Calculated properties

Sr2LaWO6 (C2/m) | r2SCAN | formation energy -3.02 eV per atom
IrPtNi4Si6 (Pmm2) | HSE06 (remark: doubtful: it includes the strain energy of another functional's geometry) | formation energy -0.56 eV per atom
C2H6ISb (Pbca) | optB88-vdW | formation energy -0.19 eV per atom
MgZn4S3Se2 (R3m) | LAK (remark: doubtful: it includes the strain energy of another functional's geometry) | formation energy -1.14 eV per atom
LaH2Cl (R-3m) | rev-vdW-DF2 | formation energy -1.32 eV per atom
KLiZn3O4 (Cm) | PBEsol+D3 (remark: doubtful: it includes the strain energy of another functional's geometry) | formation energy -1.69 eV per atom
La2S2Te (I4/mmm) | MACE-MPA-0 (machine-learned potential) | formation energy -1.85 eV per atom
LaVNO (P4/mmm) | PBEsol | formation energy -1.35 eV per atom
PdAlSn (R3m) | PBEsol | formation energy -0.31 eV per atom
Ni3Ag2In (C2) | r2SCAN | formation energy 0.15 eV per atom
BaRuN3 (Pmc21) | PET-OMat-S (machine-learned potential) | formation energy -0.32 eV per atom
Ca3HfCrO7 (I4mm) | r2SCAN | formation energy -3.09 eV per atom
NbNi3 (Pmmn) | r2SCAN-L | formation energy -0.29 eV per atom; vs measured: formation enthalpy -130 kJ/mol (give or take 0.049, by calorimetry)
NbRu2Zn (Fm-3m) | HSE06 | formation energy -0.43 eV per atom
In2GaAl2As5 (I-4m2) | r2SCAN | formation energy -0.48 eV per atom
RuW3Ni2Cu2Al8 (Fmmm) | r2SCAN+rVV10 | formation energy -0.22 eV per atom
U2Co3Al (P63/mmc) | HSE06 (remark: doubtful: it includes the strain energy of another functional's geometry) | formation energy -0.03 eV per atom
Pt3Pd2In (Fddd) | PBEsol | formation energy -0.31 eV per atom
Li3AcSb2 (P-3m1) | PBEsol | formation energy -0.87 eV per atom
Sr2CoPd3Ge4 (P-4m2) | PBEsol | formation energy -0.62 eV per atom
MgHgZn2S3Se (Cm) | r2SCAN+rVV10 | formation energy -0.94 eV per atom
Ta6W5Nb (Immm) | r2SCAN | formation energy -0.08 eV per atom
LaZnSi (P-6m2) | WC | formation energy -0.66 eV per atom
KLaZrSnO6 (P-42c) | PBEsol | formation energy -2.76 eV per atom
Rb2LiMnH6 (P-3m1) | HSE06 (remark: doubtful: it includes the strain energy of another functional's geometry) | formation energy -0.21 eV per atom
ZrRuSi (P4/nmm) | r2SCAN | formation energy -0.86 eV per atom
C8H6Te2 (P21/c) | PBEsol+D3(BJ) (remark: doubtful: it includes the strain energy of another functional's geometry) | formation energy 0.25 eV per atom
MgScAu (P-62m) | LDA (remark: doubtful: it includes the strain energy of another functional's geometry) | formation energy -0.65 eV per atom
C10H10Br4N2Zn (P21/c) | LDA (remark: doubtful: it includes the strain energy of another functional's geometry) | formation energy -0.31 eV per atom
CaLaGaSi (Amm2) | PBEsol | formation energy -0.64 eV per atom
SrAg2Sn2 (P4/nmm) | OFR2 | formation energy -0.36 eV per atom
Rb2KNbO4 (I-42m) | PBEsol | formation energy -2.19 eV per atom